{"formula": "SnSe2O6", "sg": "P21/c", "case": "+2.4% biaxial strain in the (100) plane, other dimensions held", "xc": "PBEsol", "remark": "without LO-TO splitting", "highest-frequency Γ mode without LO–TO splitting [1/cm]": 837}
{"formula": "SnHfO4", "sg": "Cmmm", "case": "at 9 GPa", "xc": "r2SCAN", "unit-cell parameter a [Å]": 6.667, "lattice parameter b [Å]": 6.720, "lattice parameter c [Å]": 3.172, "volumetric mass density [g/cm^3]": 8.441, "avg. NN distance rNN [Å]": 2.040, "shortest Sn nearest-neighbour distance [Å]": 2.030}
{"formula": "Ba2SeS5", "sg": "C2", "xc": "r2SCAN", "volumetric mass density [g/cm^3]": 3.656, "avg. NN distance rNN [Å]": 2.402, "unit-cell parameter a [Å]": 8.499, "lattice parameter b [Å]": 7.690, "lattice parameter c [Å]": 7.142, "interaxial angle β in the conventional cell [deg]": 90.21}
{"formula": "AlGa3N4", "sg": "P3m1", "case": "-1.2% biaxial strain in the (0001) plane", "xc": "PBEsol", "volume [Å³/atom]": 11}
{"formula": "Al5Mn", "sg": "P-62m", "case": "+0.5% biaxial strain in the (0001) plane", "xc": "PBEsol+DMFT", "maximum long-time d-shell magnetic moment in the paramagnetic phase [μ_B]": 0.362, "highest instantaneous on-site magnetic moment of the d electrons [μ_B]": 2.021, "ratio of the quasiparticle effective mass to the band mass": 1.347}
{"formula": "Co3LaB2", "sg": "P6/mmm", "xc": "LDA+U", "volume [Å³/atom]": 11}
{"formula": "Sr3Bi2 (tristrontium dibismuthide)", "sg": "P-3m1", "xc": "PBEsol+U", "volume [Å³/atom]": 39}
{"formula": "MnW3Hf2", "sg": "R-3m", "xc": "MACE-MPA-0 (machine-learned potential)", "volume [Å³/atom]": 17}
{"formula": "IrLaSb2", "sg": "P4/nmm", "xc": "HSE06", "remark": "without LO-TO splitting", "highest-frequency Γ mode without LO–TO splitting [1/cm]": 189}
{"formula": "Co4Al2InGe", "sg": "Pmmm", "xc": "PBEsol", "density of states within about 0.4 eV of the Fermi energy [states/eV per atom]": 0.563, "electron spin polarization in an energy window around EF [%]": 14.80, "GH [GPa]": 85.13, "E_Hill [GPa]": 220.4, "largest normal-mode wavenumber at the simulation cell's Brillouin-zone center [1/cm]": 327.9, "max. atomic spin moment ms [μ_B]": 0.579}
{"formula": "Rh2Pd", "sg": "Immm", "xc": "PBEsol", "calculated electronic band gap [eV]": 0.0}
{"formula": "Sr4LiB3N6", "sg": "Im-3m", "experimental value": "volume 14.80 Å³/atom (diffraction)", "xc": "PET-OMat-S+D3(BJ) (machine-learned potential)", "volume [Å³/atom]": 15}
{"formula": "Al2Ga2PSbAs2", "sg": "Fmm2", "xc": "HSE06", "calculated electronic band gap [eV]": 1.5}
{"formula": "ZnHf", "sg": "P4/nmm", "xc": "r2SCAN+rVV10", "E_form [eV atom⁻¹]": -0.2}
{"formula": "Ni2PdIn", "sg": "P4/mmm", "xc": "r2SCAN", "remark": "doubtful", "mean carrier speed at the Fermi energy [10⁵ m/s]": 3.070}
{"formula": "CoMnLa2Si6", "sg": "Amm2", "xc": "mBEEF", "volume [Å³/atom]": 17}